Computed values

compound & space group & case & functional & remark & ω_max(Γ) [1/cm] & experiment \\
\hline
ordered Ga1.5Al0.5NAs & #35 & - & DFT-r2SCAN & without LO-TO splitting & 529 & - \\
Zr2SiAsTe2 & #115 & with the lattice vectors of Zr2GeAsTe2 & rVV10 & without LO-TO splitting & 299 & - \\
ordered Mg0.8Hg0.2Se0.4Te0.6 & #44 & with the lattice vectors of Mg4MnSe2Te3 & DFT-r2SCAN & without LO-TO splitting & 305 & - \\
In3BP3As & Cm & - & GFN1-xTB (tight binding) & without LO-TO splitting & 631 & - \\
Pb2SnI6 & #12 & - & DFT (LDA) & without LO-TO splitting & 135 & - \\
ordered Rb0.5Na0.5O3 & #12 & - & MACE-MPA-0 (machine-learned potential) & doubtful: it relaxed to a cell whose proportions differ from the given one's by over 8%; without LO-TO splitting & 1283 & - \\
Ba2RhNbO6 & Fm-3m & - & DFT-r2SCAN & without LO-TO splitting & 774 & - \\
Ge4SSeTe2 & R3m & at 3 GPa & DFT-r2SCAN & without LO-TO splitting & 241 & - \\
ZnCd2Al3Bi3Te3 & #8 & - & DFT-r2SCAN & without LO-TO splitting & 297 & - \\
MgZn5S6 & P3m1 & - & DFT-r2SCAN & without LO-TO splitting & 406 & - \\
V3GaO8 & #8 & [010] axis strained uniaxially by -2.4% & DFT-PBEsol & without LO-TO splitting & 926 & - \\
LiNbO3-type LiTaO3 & - & (10-10) plane strained biaxially by -1.6% & DFT-r2SCAN & without LO-TO splitting & 930 & - \\
MgRuO4 & #30 & +1.6% (001) biaxial strain, out-of-plane dimension fixed & SevenNet-0 (machine-learned potential) & without LO-TO splitting & 649 & - \\
ordered CdSe0.25Te0.75 & #6 & - & DFT-HSE06 & without LO-TO splitting & 170 & - \\
ZnPbBi2 & I-42d & - & HISS & without LO-TO splitting & 171 & - \\
BaEu3Zn2 & #99 & - & DFT-PBEsol & without LO-TO splitting & 125 & - \\
W2NiAl3 & #166 & [0001] axis strained uniaxially by -1.5% & DFT-PBEsol & without LO-TO splitting & 597 & - \\
Pb6ZnSTe6 & #160 & - & DFT-PBEsol & without LO-TO splitting & 188 & - \\
CaIrZn & Imma & - & PET-OMAD-S (machine-learned potential) & without LO-TO splitting & 251 & - \\
SrSnSeO6 & P312 & - & DFT-HSE06 & without LO-TO splitting & 709 & - \\
CoPtB2 & #38 & with the lattice vectors of CoNiB2 & DFT-r2SCAN & without LO-TO splitting & 865 & - \\
TaSi4C5 & #156 & - & GFN1-xTB (tight binding) & without LO-TO splitting & 810 & - \\
Hg4Be3Se2Te5 & R3m & - & DFT-r2SCAN & without LO-TO splitting & 515 & - \\
ZnSiN2 & I-42d & -2% biaxial strain in the (110) plane & DFT-HSE06 & without LO-TO splitting & 932 & - \\
BaZnBiBr & #166 & - & PET-OMAD-S (machine-learned potential) & without LO-TO splitting & 133 & - \\
SrSi2 & #194 & - & PET-OMat-S (machine-learned potential) & without LO-TO splitting & 414 & - \\
LiSi2As3 & #44 & - & DFT-HSE06 & without LO-TO splitting & 431 & - \\
CS2 & #64 & - & HSE06+D3 & without LO-TO splitting & 1594 & highest zone-centre phonon 1530 cm⁻¹ (ATR infrared) \\
GaAlAsBi & #26 & - & PET-OMAD-S (machine-learned potential) & without LO-TO splitting & 332 & - \\
SrAg5 & #191 & with the lattice vectors of SrMg5 & DFT-r2SCAN & without LO-TO splitting & 78 & - \\
La2Zn2AsSbO2 & #99 & (001) plane strained biaxially by +0.8% & DFT-HSE06 & without LO-TO splitting & 406 & - \\
HfNbSi2O7 & C2 & on the lattice of HfVSi2O7 & CHGNet 0.3.0 (machine-learned potential) & without LO-TO splitting & 1067 & - \\